GW (G₀W₀@PBE) gives intermetallic Li3Bi (space group P63/mmc) (uniaxial strain ε = +0.8% along [11-20]) a calculated smallest direct gap of 1.467 eV. DFT (PBE) predicts that BaScGeH (space group P3m1) (on the lattice of BaAlGeH) has a calculated smallest direct gap of 1.087 eV. LDA (VWN) predicts that 2H-SnS2 (space group P-3m1) (+1% biaxial strain in the (0001) plane) has a calculated smallest direct gap of 1.164 eV. When unstrained SnS2 (P-3m1) is measured, the smallest direct gap is 2.88 eV (optical measurement). SCAN gives tantalum vanadium oxide (TaVO5) (space group P2/m) a calculated smallest direct gap of 1.292 eV. DFT (r2SCAN) predicts that GeSi11 (space group P3m1) has a calculated smallest direct gap of 1.719 eV. GW (G₀W₀@PBEsol) gives copper indium aluminum oxide (Cu2InAlO4) (space group P-3m1) (+3% (10-10) biaxial strain) a calculated smallest direct gap of 2.246 eV. DFT (PBEsol) predicts that alpha-Si3N4 (+0.5% (11-20) biaxial strain) has a calculated smallest direct gap of 4.631 eV. In the lab, unstrained Si3N4 (P31c) shows an optical gap of 5.6 eV (powder, diffuse reflectance edge). r2SCANh gives scandium indium nitride (ScInN2) (space group Pm) a calculated smallest direct gap of 2.736 eV. DFT (PBEsol) predicts that ZrGeSiO6 (space group P2) has a calculated smallest direct gap of 4.682 eV. DFT-LDA predicts that 33R-SiC (uniaxial strain ε = -2% along [1-100]) has a calculated smallest direct gap of 3.025 eV. Experiment gives unstrained SiC (cubic, F-43m) a smallest direct gap of 6.0 eV (300 K). hybrid DFT (HSE06) predicts that strontium hafnium titanium oxide (Sr3HfTiO7) (space group I4mm) (+2% (110) biaxial strain) has a calculated smallest direct gap of 3.576 eV. HSE06@PBE gives indium aluminum oxide (InAlO3) (space group P63/mmc) (under 6 GPa pressure) a calculated smallest direct gap of 4.334 eV.